{"formula": "NiAs-type MnSe", "sg": "P6_3/mmc", "experiment": "MnSe (F-43m): band gap = 3.4 eV (film)", "xc": "HSE", "calculated smallest direct gap [eV]": 2.65}
{"formula": "KAlH4", "sg": "I41/amd", "xc": "HSE", "calculated smallest direct gap [eV]": 6.60}